Computed values

In experiments on Mg2Si (Fm-3m), the smallest direct gap is 2.17 eV. At the HSE level, Mg₂Si (Fm-3m) shows a calculated smallest direct gap of 2.574 eV. According to WC, In5GaP6 (P-4m2) has a calculated smallest direct gap of 0.553 eV. In the lab, unstrained Ta2O5 (Amm2) shows a band gap of 4.0 eV (powder, diffuse reflectance). According to GGA-PBE, Ta₂O₅ (Pmm2) (shear strain of +4.5% between the [100] and [001] directions) has a calculated smallest direct gap of 2.631 eV. In the lab, GeO2 (P42/mnm) shows a band gap of 4.68 eV (rutile, 10 K, optical absorption). According to GGA-PBE, rutile GeO₂ (P4₂/mnm) has a calculated smallest direct gap of 1.242 eV. At the rev-vdW-DF2 level, Tl₂SiF₆ (Fm-3m) shows a calculated smallest direct gap of 4.776 eV. According to GGA-PBEsol, LiLuO2 (R-3m) has a calculated smallest direct gap of 4.420 eV. At the AM05 level, AlGa₂Sb₃ (I-4m2) shows a calculated smallest direct gap of 0.368 eV. According to GGA-PBEsol, AlYO₃ (R-3) (under 4.5 GPa) has a calculated smallest direct gap of 4.804 eV.